At the PBE level, HfRe₂ [No. 194] shows a calculated energy gap of 0.00 eV. Experimentally, HfRe2 (P63/mmc) has a band gap of 0 eV (a metal, no gap). According to HSE06, BaMgSiS₄ [No. 40] has a calculated energy gap of 4.67 eV. According to DD-RSH-CAM with spin-orbit coupling, Cs₂K₃AgAs₂ [No. 20] has a calculated energy gap of 1.38 eV. According to HSE06, Cr₃TeBr₇ [No. 156] has a calculated energy gap of 2.19 eV. At the r2SCAN level, TmPd₆Sb [No. 225] (remark: 4f levels left out) shows a calculated energy gap of 0.00 eV. According to PBE, LaBiOS2 [P4/nmm] has a calculated energy gap of 0.87 eV. Experiment gives it a band gap of 1.0 eV (tetragonal layered, CeOBiS2 type, powder, diffuse reflectance). At the r2SCAN+rVV10 level, Zr2I3Br [P21/m] shows a calculated energy gap of 0.40 eV. At the r2SCAN+rVV10 level, cubic Li₃Bi shows a calculated energy gap of 0.76 eV. In the lab, it shows a band gap of 0.7 eV (thermal gap). According to HSE06, SrGaTaO5 [C2/c] has a calculated energy gap of 5.25 eV. According to evGW0, RhTeI [P3m1] has a calculated energy gap of 1.29 eV. At the PBE level, Mn₅Pt₄Sb₄ [No. 215] shows a calculated energy gap of 0.00 eV. According to an optimally tuned hybrid with spin-orbit coupling, Sr₂ZnO₂Cl₂ [No. 139] has a calculated energy gap of 4.21 eV. As measured, Sr2ZnO2Cl2 (I4/mmm) has a band gap of 3.66 eV (powder, 295 K, diffuse reflectance). At the PBE level, Hf₄WOsSb₂ [No. 140] (treated as non-magnetic) shows a calculated energy gap of 0.00 eV. According to PBEsol, Li₃ZnScS₄ [No. 6] has a calculated energy gap of 1.05 eV. At the r2SCAN level, Rb₂LiScSb₂ [No. 49] shows a calculated energy gap of 1.13 eV. According to DD-r2SCANH with spin-orbit coupling, Be₃Hf₂O₇ [No. 113] has a calculated energy gap of 6.67 eV. At the HSE06 level, Ga₂SnBr₈ [No. 12] shows a calculated energy gap of 3.37 eV. At the r2SCAN level, CaC2 [Immm] shows a calculated energy gap of 0.00 eV. At the HSE06 level, ZnBe2MoN4 [Pmn21] shows a calculated energy gap of 3.53 eV. At the DD-r2SCANH level, monazite-type CaSO₄ [No. 14] shows a calculated energy gap of 10.60 eV. According to r2SCAN+rVV10, Pt3Se2Br2 [Immm] has a calculated energy gap of 0.56 eV. At the HSE06 level, CuCo₂S₄ [No. 227] shows a calculated energy gap of 0.00 eV. In the lab, CuCo2S4 (Fd-3m) shows a band gap of 0 eV (a metal, no gap). According to HSE06, PbThCl8 [Cm] has a calculated energy gap of 4.02 eV. At the r2SCAN level, NaBF4 [P-43m] shows a calculated energy gap of 8.48 eV. According to HSE06 with spin-orbit coupling, greenockite (CdS) has a calculated energy gap of 2.21 eV. When it is measured, the band gap is 2.4 eV (bulk). According to PBE, VFeB [P-62m] has a calculated energy gap of 0.00 eV. According to HSE06, RbZnGaAs₂ [No. 119] has a calculated energy gap of 0.22 eV. At the r2SCAN+rVV10 level, ilmenite NiTiO₃ shows a calculated energy gap of 2.35 eV. At the HSE06 level, Tl₂HfO₃ [No. 63] shows a calculated energy gap of 2.86 eV. According to HSE06, Mg3B2N4 [P42/mcm] has a calculated energy gap of 3.52 eV. At the HSE06 level, Ra₂LaPaO₆ [No. 225] shows a calculated energy gap of 4.90 eV. According to r2SCAN+rVV10, Ru2TiSi [Fm-3m] has a calculated energy gap of 0.09 eV. Experiment gives it a band gap of 0.24 eV (polycrystal).